Q: What does HSE06 give for Pb3O4 (space group P21/c)?
A: The calculated smallest direct gap is 2.930 eV.

Task: estimate the N12-SX result for WSSe (space group P3m1, no. 156) (+1.5% biaxial strain parallel to (0001), zero out-of-plane strain).
Answer: calculated smallest direct gap 0.914 eV
When WSSe (alloy, P63/mmc) is measured, the optical gap is 1.77 eV (1 layer, micro-photoluminescence peak).

Task: estimate the LDA result for BaPbSn2O6 (space group Pmm2, no. 25) ((010) biaxial strain, ε = -4.5%).
Answer: calculated smallest direct gap 2.228 eV

Task: estimate the r2SCAN result for La2Sc3LuO9 (space group P3m1, no. 156) (lattice parameters set to La2Y3LuO9 values).
Answer: calculated smallest direct gap 3.692 eV

Task: estimate the r²SCAN+SOC result for Cd3S2Se (space group R3m, no. 160).
Answer: calculated smallest direct gap 1.130 eV

Task: estimate the HSE06 result for caesium dichlorobromide (space group P63/mmc, no. 194) ((0001) biaxial strain, ε = +3%).
Answer: calculated smallest direct gap 4.042 eV

Q: What does r2SCAN give for K3RbCdP2 (space group R3m)?
A: The calculated smallest direct gap is 1.198 eV.

Task: estimate the MS1 result for MgTiN2 (space group I-42d, no. 122).
Answer: calculated smallest direct gap 3.080 eV

Q: What does HSE06 give for tetragonal yttrium oxychloride (space group P4/nmm, no. 129)?
A: The calculated smallest direct gap is 6.404 eV.

Q: What does r²SCANh give for Ag2SnSe2Te (space group Cmc21, no. 36) (P = 0.5 GPa)?
A: The calculated smallest direct gap is 0.691 eV.

Q: What does HSE06 give for CaV2O6 (space group P4/mmm)?
A: The calculated smallest direct gap is 1.539 eV.

Task: estimate the WC result for Sr4CaS5 (space group I4/mmm, no. 139).
Answer: calculated smallest direct gap 2.402 eV

Q: What does GW (G0W0 from r²SCAN) give for MgZn4S2Se3 (space group R3m, no. 160)?
A: The calculated smallest direct gap is 2.958 eV.

Task: estimate the HSE06+D3(BJ) result for C8H4Cl2N2 (space group C2/c, no. 15).
Answer: calculated smallest direct gap 3.556 eV and hole mass (harmonic mean over directions) 1.837 m_e

Task: estimate the TM result for AgPS (space group Pnma, no. 62) (P = 0.5 GPa).
Answer: calculated smallest direct gap 0.327 eV

Task: estimate the B3PW91 result for HfSi5N8 (space group I-4) (+2% biaxial strain in the (001) plane).
Answer: calculated smallest direct gap 5.101 eV

Q: What does r²SCAN50 give for Ga5Al3PSb7 (space group Pmm2, no. 25)?
A: The calculated smallest direct gap is 2.979 eV.

Q: What does HSE06 give for MgHg2Be2S5 (space group I-4m2, no. 119)?
A: The calculated smallest direct gap is 2.340 eV.

Q: What does GW (G0W0 from PBE) give for CaTiPb2O6 (space group P4mm, no. 99)?
A: The calculated smallest direct gap is 2.468 eV.

Task: estimate the evGW0@r²SCAN result for Ge4SeTe3 (space group Pm, no. 6) (P = 4 GPa) (remark: doubtful: the gap is so narrow that the bands may be crossed or inverted).
Answer: calculated smallest direct gap 0.231 eV

Q: What does HSE06 give for Ti3Pt3Ge2Si (space group Imm2, no. 44) ((001) biaxial strain, ε = +0.8%)?
A: The calculated smallest direct gap is 1.781 eV.

Q: What does evGW@r²SCAN give for Y2TeO6 (space group I-42m, no. 121)?
A: The calculated smallest direct gap is 5.874 eV.

Task: estimate the rVV10 result for C9H7N5 (space group P-1, no. 2) (P = 3 GPa).
Answer: calculated smallest direct gap 3.341 eV

Task: estimate the LDA result for dibarium trisilicate (space group P21, no. 4).
Answer: calculated smallest direct gap 4.447 eV